First-principles data

CaSbO2Cl (space group P21/m, No. 11), +2% (001) biaxial strain | r2SCAN | cell parameter a: 6.581 Å | unit-cell parameter b: 4.102 Å | c lattice constant: 7.519 Å | volumetric mass density: 3.883 g cm⁻³ | mean nearest-neighbor separation: 2.232 Å | min. O–1NN distance: 1.957 Å
Zr3NbC2N2 (space group P-6m2, No. 187) | r2SCAN | cell parameter a: 3.193 Å | c lattice constant: 10.93 Å | volumetric mass density: 7.200 g cm⁻³ | mean nearest-neighbor separation: 2.278 Å
Hg2SiS4 (space group I-4, No. 82) | r2SCAN | cell parameter a: 5.463 Å | c lattice constant: 10.94 Å | volumetric mass density: 5.673 g cm⁻³ | mean nearest-neighbor separation: 2.264 Å | average distance between each S atom and its closest neighbour: 2.139 Å
HgInI (mercury indium iodide) (space group F-43m, No. 216) | HSE06 | cell parameter a: 7.968 Å | volumetric mass density: 5.807 g cm⁻³ | mean nearest-neighbor separation: 3.450 Å
ordered Cd0.5Zn0.5In2O4 (space group R3m, No. 160) | r2SCAN | cell parameter a: 6.459 Å | c lattice constant: 15.42 Å | volumetric mass density: 6.842 g cm⁻³ | mean nearest-neighbor separation: 2.118 Å
Sr3GeO5 (space group P-43m, No. 215), at 10 GPa | HSE06 | cell parameter a: 5.150 Å | volumetric mass density: 5.052 g cm⁻³ | mean nearest-neighbor separation: 2.060 Å | min. O–1NN distance: 1.726 Å | maximum distance from O to its first-shell neighbors: 2.734 Å | ΔV/V_0: -8.725 %
SrCuBiSe3 (strontium copper bismuth selenide) (space group P21/m, No. 11) | r2SCAN | cell parameter a: 8.776 Å | unit-cell parameter b: 4.128 Å | c lattice constant: 9.021 Å | volumetric mass density: 6.217 g cm⁻³ | mean nearest-neighbor separation: 2.752 Å | conventional-cell β: 102.6 °
Ba2ScFeO6 (barium scandium iron oxide) (space group Fm-3m, No. 225) | HSE06 (remark: not the ground state) | cell parameter a: 7.971 Å | volumetric mass density: 6.182 g cm⁻³ | mean nearest-neighbor separation: 2.085 Å
intermetallic Ti2WCu (space group Fm-3m, No. 225) | r2SCAN | cell parameter a: 6.209 Å | volumetric mass density: 9.520 g cm⁻³ | mean nearest-neighbor separation: 2.689 Å
CaTaN2 (calcium tantalum nitride) (space group R-3m, No. 166) | PBEsol | cell parameter a: 3.143 Å | c lattice constant: 16.54 Å | volumetric mass density: 8.766 g cm⁻³ | mean nearest-neighbor separation: 2.224 Å
ilmenite-type LiNbO3 (space group R-3), +0.5% biaxial strain in the (0001) plane | r2SCAN | cell parameter a: 5.235 Å | c lattice constant: 14.20 Å | volumetric mass density: 4.371 g cm⁻³ | mean nearest-neighbor separation: 1.941 Å | min. Li–1NN distance: 2.156 Å | maximum distance from Li to its first-shell neighbors: 2.256 Å; vs measured: unstrained LiNbO3 (R-3): a = 5.212, c = 14.356 Å (diffraction); unstrained LiNbO3 (R3c): density = 4.64 g/cm³ (298 K)
RbMoSeO6 (space group P312, No. 149) | r2SCAN | cell parameter a: 5.131 Å | c lattice constant: 6.244 Å | volumetric mass density: 4.158 g cm⁻³ | mean nearest-neighbor separation: 1.987 Å | min. Se–1NN distance: 1.862 Å | maximum distance from Se to its first-shell neighbors: 1.862 Å
Ca2ThS4 (space group Cmmm), -3% uniaxial strain along [001] | r2SCAN | cell parameter a: 8.112 Å | unit-cell parameter b: 11.66 Å | c lattice constant: 4.016 Å | volumetric mass density: 3.851 g cm⁻³ | mean nearest-neighbor separation: 2.799 Å | min. Th–1NN distance: 2.768 Å
BaCdOSe (space group P63mc, No. 186), -0.75% (0001) biaxial strain | r2SCAN | cell parameter a: 4.276 Å | c lattice constant: 12.78 Å | volumetric mass density: 5.657 g cm⁻³ | mean nearest-neighbor separation: 2.375 Å | min. Cd–1NN distance: 2.126 Å | maximum distance from Cd to its first-shell neighbors: 2.126 Å
intermetallic Ir4Pd (space group I4/m, No. 87) | r2SCAN | cell parameter a: 6.089 Å | c lattice constant: 3.856 Å | volumetric mass density: 20.33 g cm⁻³ | mean nearest-neighbor separation: 2.684 Å | mean Pd–neighbor distance (12 nearest neighbors): 2.733 Å
Al2BP3 (space group P3m1) | r2SCAN | cell parameter a: 3.653 Å | c lattice constant: 9.124 Å | volumetric mass density: 2.483 g cm⁻³ | mean nearest-neighbor separation: 2.172 Å
intermetallic NbRhCu4 (space group F-43m, No. 216), at 3 GPa | r2SCAN | cell parameter a: 6.691 Å | volumetric mass density: 9.979 g cm⁻³ | mean nearest-neighbor separation: 2.497 Å | min. Rh–1NN distance: 2.773 Å | maximum distance from Rh to its first-shell neighbors: 2.897 Å | ΔV/V_0: -1.402 %
nickel carbodiimide (space group P-6m2, No. 187) | PBEsol | cell parameter a: 3.054 Å | c lattice constant: 9.186 Å | volumetric mass density: 4.418 g cm⁻³ | mean nearest-neighbor separation: 1.440 Å | min. C–1NN distance: 1.235 Å | maximum distance from C to its first-shell neighbors: 1.240 Å
Al3NP2 (space group P-4m2), -1.5% uniaxial strain along [001] | r2SCAN | cell parameter a: 3.644 Å | c lattice constant: 14.80 Å | volumetric mass density: 2.652 g cm⁻³ | mean nearest-neighbor separation: 2.161 Å | min. N–1NN distance: 2.011 Å | maximum distance from N to its first-shell neighbors: 2.015 Å
MgLa2 (space group Cmcm), +1% biaxial strain in the (001) plane | r2SCAN | cell parameter a: 4.011 Å | unit-cell parameter b: 18.09 Å | c lattice constant: 5.693 Å | volumetric mass density: 4.856 g cm⁻³ | mean nearest-neighbor separation: 3.453 Å | min. La–1NN distance: 3.440 Å
intermetallic RhPdZnAl (space group P4mm, No. 99), at 6 GPa | r2SCAN | cell parameter a: 2.991 Å | c lattice constant: 5.895 Å | volumetric mass density: 9.498 g cm⁻³ | mean nearest-neighbor separation: 2.558 Å | min. Zn–1NN distance: 2.584 Å | maximum distance from Zn to its first-shell neighbors: 3.033 Å
kesterite Ag2ZnGeS4 (space group I-4, No. 82) | r2SCAN | cell parameter a: 5.743 Å | c lattice constant: 10.42 Å | volumetric mass density: 4.660 g cm⁻³ | mean nearest-neighbor separation: 2.326 Å; vs measured: Ag2ZnGeS4 (tetragonal): density = 4.6799 g/cm³ (calculated from X-ray lattice parameters)
MgGa4O7 (space group C2/c), at 6 GPa | r2SCAN | cell parameter a: 12.32 Å | unit-cell parameter b: 8.746 Å | c lattice constant: 5.409 Å | volumetric mass density: 4.896 g cm⁻³ | mean nearest-neighbor separation: 1.826 Å | min. Ga–1NN distance: 1.788 Å
Pb3SnTe4 (lead tin telluride) (space group R-3m, No. 166) | r2SCAN | cell parameter a: 4.590 Å | c lattice constant: 45.03 Å | volumetric mass density: 7.582 g cm⁻³ | mean nearest-neighbor separation: 3.238 Å